WSTe, two-dimensional crystal, two monolayers stacked with a 180° twist, sulfur over hollow sites; LDA; calculated band gap 0.25 eV
InSbSe2Te, sheet, two layers, parallel, Te over Se; PBE+D3(BJ) (remark: doubtful: the gap is so narrow that the bands may be crossed or inverted); calculated band gap 0.02 eV
Co2NiPdGeSi3 in Pm, 1/1 superlattice; PW91; calculated band gap 0.00 eV
Ga4PAsBiSb in Cm, 1 + 1 superlattice; r2SCAN; calculated band gap 0.00 eV
FeW in P4/nmm, 2/2 superlattice; RPBE (remark: not the ground state); calculated band gap 0.00 eV
tungsten disulphide (WS2), two-dimensional crystal, parallel-stacked bilayer, S on top of S; r2SCAN; calculated band gap 1.74 eV
silicon (Si); GW (G0W0@PBE); calculated band gap 1.08 eV; vs measured: band gap 1.17 eV (diamond cubic, 0 K, literature experimental gap versus temperature)
cubic LaAlO3 in Pm-3m; PBEsol; calculated band gap 3.43 eV; vs measured: LaAlO3 (perovskite): band gap 5.6 eV (d-state bandgap)
bismuth(III) sulfide (Bi2S3), two-dimensional crystal, parallel-stacked bilayer, S on top of S; HSE06@PBE; calculated band gap 1.60 eV
PtSSe, two-dimensional crystal, 2L, θ = 180°, Se atop Se; PBE+D3(BJ); calculated band gap 0.70 eV
silver aluminium telluride (AgAlTe2) in I-42d; r2SCAN; calculated band gap 1.69 eV; vs measured: band gap 2.27 eV (chalcopyrite, direct)
zinc-blende aluminium phosphide in F-43m; HSE06@PBE; calculated band gap 2.35 eV; vs measured: band gap 2.43 eV (zinc blende, 298 K)